Simulation summary

At the DFT-HSE06 level, triclinic C5H8O5N2 [P-1, No. 2] shows a calculated minimum vertical gap between the valence and conduction bands of 5.96 eV. According to DFT-HSE06, triclinic KCd4Ga5S12 (potassium cadmium gallium sulfide) [P1, No. 1] has a calculated minimum vertical gap between the valence and conduction bands of 3.18 eV and a calculated energy gap including spin-orbit interaction of 3.16 eV. According to DFT-HSE06, orthorhombic RbBePO4 [Pna2_1, No. 33] has a calculated minimum vertical gap between the valence and conduction bands of 6.98 eV, a calculated energy gap including spin-orbit interaction of 6.98 eV, a ρ_calc of 3.36 g cm⁻³ and an energy above the lowest-energy combination of other phases of -79 meV/atom. According to DFT-HSE06, Hg2Ni2OF6 [Fd-3m] has a calculated minimum vertical gap between the valence and conduction bands of 2.14 eV and a calculated energy gap including spin-orbit interaction of 2.09 eV. At the DFT-HSE06 level, monoclinic In2ThSe3 (indium thorium selenide) [P2_1/m, No. 11] shows a calculated minimum vertical gap between the valence and conduction bands of 1.55 eV and a calculated energy gap including spin-orbit interaction of 1.39 eV. At the HSEsol level, Sc7TaW12O48 [P1] shows a calculated minimum vertical gap between the valence and conduction bands of 0.54 eV, a ρ_calc of 4.65 g cm⁻³ and an energy above the lowest-energy combination of other phases of 41 meV/atom. At the DFT-HSE06 level, stannite CuZn2GaSe4 [I-42m, No. 121] shows a calculated minimum vertical gap between the valence and conduction bands of 1.80 eV and a calculated energy gap including spin-orbit interaction of 1.72 eV. At the DFT-HSE06 level, YSbSe3 [P21/m] shows a calculated minimum vertical gap between the valence and conduction bands of 1.82 eV and a calculated energy gap including spin-orbit interaction of 1.32 eV. As measured, Sr3Al2O6 (Pa-3) has a band gap of 6.3 eV. At the DFT-HSE06 level, rhombohedral Sr3Al2O6 (strontium aluminum oxide) [R-3, No. 148] shows a calculated minimum vertical gap between the valence and conduction bands of 4.96 eV, a ρ_calc of 4.06 g cm⁻³ and an energy above the lowest-energy combination of other phases of 28 meV/atom. As measured, SnO2 (P42/mnm) has a band gap of 3.6 eV (bulk). As measured, SnO2 (cassiterite, P42/mnm) has a density of 6.95 g/cm³ (single crystal). According to HSEsol, SnO2 [P3221] has a calculated minimum vertical gap between the valence and conduction bands of 3.64 eV, a ρ_calc of 4.86 g cm⁻³ and an energy above the lowest-energy combination of other phases of 422 meV/atom. At the DFT-HSE06 level, vacancy-ordered double perovskite Rb2TiCl6 shows a calculated minimum vertical gap between the valence and conduction bands of 3.47 eV and a calculated energy gap including spin-orbit interaction of 3.43 eV. As measured, Na2ZnSe2 (Ibam) has a band gap of 2.9 eV (powder, diffuse reflectance). At the DFT-HSE06 level, orthorhombic Na2ZnSe2 (sodium zinc selenide) [Ibam, No. 72] shows a calculated minimum vertical gap between the valence and conduction bands of 2.94 eV.